First-principles data

Task: estimate the HISS result for CrZnSF₅ (space group P1).
Answer: calculated largest energy gap near the Fermi level 3.538 eV, calculated E_LUMO − E_HOMO 3.538 eV and highest spin magnetic moment among all atomic sites 2.581 μ_B

Q: What does DFT-HSE06 give for a neutral Sb vacancy in Ba2Zn2AsSbF2 (space group P4mm) (32-atom cell)?
A: The calculated largest energy gap near the Fermi level is 0.791 eV and the calculated E_LUMO − E_HOMO is 0.000 eV.

Task: estimate the r²SCAN+rVV10 result for Bi on the Se site in PdSiS₂Se (space group C2/m) (1 in 6).
Answer: calculated largest energy gap near the Fermi level 0.377 eV and calculated E_LUMO − E_HOMO 0.309 eV

Task: estimate the DFT-r2SCAN result for the neutral Br vacancy in Rb₂CdCl₂Br₂ (space group I4/mmm) (35-atom cell).
Answer: calculated largest energy gap near the Fermi level 3.025 eV and calculated E_LUMO − E_HOMO 0.000 eV

Task: estimate the DD-RSH-CAM result for a neutral Ti vacancy in NaBiTi2O6 (space group P4mm) (40-atom cell).
Answer: calculated largest energy gap near the Fermi level 4.911 eV and calculated E_LUMO − E_HOMO 4.911 eV
As measured, undoped Bi0.5Na0.5TiO3 (rhombohedral perovskite, R3c) has a band gap of 3.3 eV.

Task: estimate the DFT-r2SCAN result for In on the Y site in strontium yttrium oxide (SrY₂O₄) (space group Fd3̄m) (1 in 8).
Answer: calculated largest energy gap near the Fermi level 3.785 eV and calculated E_LUMO − E_HOMO 3.785 eV
Experimentally, undoped SrY2O4 (Pnma) has a band gap of 6.1 eV (vacuum-ultraviolet reflectance).

Q: What does DFT-r2SCAN give for Sb substituting for Si (site 2 of 3) in SnSi5C6 (space group R3) (5% Sb)?
A: The calculated largest energy gap near the Fermi level is 2.620 eV and the calculated E_LUMO − E_HOMO is 0.000 eV.

Q: What does LMBJ give for PbBAsO5 (space group P31)?
A: The calculated largest energy gap near the Fermi level is 5.462 eV and the calculated E_LUMO − E_HOMO is 5.462 eV.

Task: estimate the r²SCAN+D3(BJ)-ATM result for Au on the Mg site in magnesium hexafluorotitanate (MgTiF₆) (space group R3̄) (1 in 4).
Answer: calculated largest energy gap near the Fermi level 1.904 eV and calculated E_LUMO − E_HOMO 0.000 eV

Q: What does Hartree-Fock give for Fe substituting for Ti in 1T-TiS2 (space group P-3m1) (1 in 9) (remark: doubtful: the run may have ended in a false, metastable or unconverged electronic or spin state)?
A: The calculated largest energy gap near the Fermi level is 3.281 eV and the calculated E_LUMO − E_HOMO is 0.000 eV.
As measured, undoped TiS2 (P-3m1) has a band gap of 0.2 eV (approximate, degenerate semiconductor).

Task: estimate the rev-vdW-DF2 result for Ge on the N site in hexagonal β-CuCNS (1 in 8).
Answer: calculated largest energy gap near the Fermi level 1.510 eV and calculated E_LUMO − E_HOMO 0.000 eV
In experiments on undoped CuCNS (P63mc), the band gap is 3.6 eV.

Task: estimate the DD-r²SCANH result for a neutral Se vacancy (site 2 of 3) in Mg2Cd4Se3Te3 (space group Cm) (36-atom cell).
Answer: calculated largest energy gap near the Fermi level 2.215 eV and calculated E_LUMO − E_HOMO 2.215 eV